{"compound": "beta-CdO4U", "system": "under uniaxial strain of +2.4% in the [001] direction", "method": "BEEF-vdW", "volume [Å³ per atom]": 15.1, "measured": "unstrained CdO4U (Cmmm): volume = 14.09 Å³/atom (diffraction)"}
{"compound": "Na2Li2SeTe", "space_group": "P4mm", "method": "MN12-SX", "computed smallest direct gap [eV]": 3.089}